First-principles data

Crystal, Symmetry, Method, Remark, Volume [Å³ per atom], experimental value
anti-ReO3 Cu3N, -, DFT (PBEsol), -, 13.4, volume 13.87 Å³/atom (diffraction)
V3NbCo2 intermetallic, P4/mmm, r2SCAN meta-GGA, doubtful, 13.3, -
chalcopyrite CdSnAs2, I-42d, MACE-MPA-0 (machine-learned potential), -, 29.4, -
NbMoCo5Al, Amm2, HISS, doubtful: the cell isn't fully relaxed, 11.6, -
Zr2TiPt9, P-3m1, DFT (PBEsol), -, 15.6, -
Cd2Ge2PAs3, C2, vdW-DF-C09, -, 24.7, -
Pd8In intermetallic, I4/mmm, DFT (PBEsol), -, 15.0, -
Fe3PtNi3 intermetallic, I4mm, r2SCAN meta-GGA, -, 12.0, -
NbF4 (niobium fluoride), I4/mmm, r2SCAN+D3(BJ), -, 13.1, -
Y3LuN2Bi2, Imma, MACE-MPA-0 (machine-learned potential), -, 23.0, -
SnCSi8, Cm, GFN1-xTB (tight binding), -, 20.0, -
Y4SnSbSeS, P2/m, r2SCAN+SOC, -, 26.4, -
CaB2C2, I4/mcm, DFT (PBEsol), -, 10.3, -
BaNiGe, Cmce, MACE-MPA-0 (machine-learned potential), -, 25.7, "BaNiGe (Pnma): volume 25.03 Å³/atom (293 K, diffraction)"
Ta, Im-3m, EAM (force field), -, 18.0, volume 18.06 Å³/atom (diffraction)
Cd2SeTe, Cm, DFT (PBEsol), -, 31.1, -